First-principles data

Ga2Ge2S7 [Cmc21] by DFT-r2SCAN -> bulk modulus 29 GPa
FeRbCs2F6 [Fm-3m] by r2SCAN+U -> bulk modulus 38 GPa
As2TeO8 [P21/c] by r2SCAN+rVV10 -> volume 11 Å³ per atom
ULi2ON2 [P4/mmm] by DFT-r2SCAN -> bulk modulus 143 GPa
bcc molybdenum by DFT-r2SCAN -> resistivity at 300 K of a square wire 8 nm wide 14.1 μΩ cm, Drude lifetime of the electrons at 300 K in r2SCAN, with any correction for spin-orbit coupling 11.9 fs, phonon-limited resistivity at 77 K by Ziman's formula in r2SCAN, with any correction for spin-orbit coupling 0.59 μΩ cm, plasma energy in r2SCAN, with any correction for spin-orbit coupling 8.67 eV, rise of the phonon-limited resistivity with temperature at 300 K in r2SCAN, with any correction for spin-orbit coupling 0.381 % per K, ratio of the highest to the lowest resistivity by direction in r2SCAN, with any correction for spin-orbit coupling 1.00
Bi2Ti2O7 [P31] by DFT-r2SCAN -> shear modulus 39 GPa, Young's modulus 104 GPa
CuO [Pbcm] by r2SCAN+U with independent particles and r2SCAN+U's gap -> spread of the onset of absorption between polarisations 0.06 eV, electronic permittivity by independent particles 7.27, absorption coefficient at 589 nm 10.58 per μm, limiting solar efficiency of a film 30 nm thick 14.0 % [lab value: CuO (C2/c): electronic permittivity = 6.45 (polycrystal, ellipsometry)]
Pt7ScCa2P3 [I-4m2], (1 1 6) surface plane by DFT-r2SCAN -> surface energy 1.2 J/m²
SnGeB6 [Imma] by DFT-HSE06 -> calculated band gap 0.9 eV
Pd2Nb7Li3 [P4/mmm] by linear response in PBEsol -> electron-phonon coupling λ 0.65
MoW2Ti2ScC6 [R3m] by DFT-r2SCAN -> bulk modulus 303 GPa
rhombohedral barium titanium oxide, (11-20) surface plane by DFT-r2SCAN -> surface energy 1.2 J/m²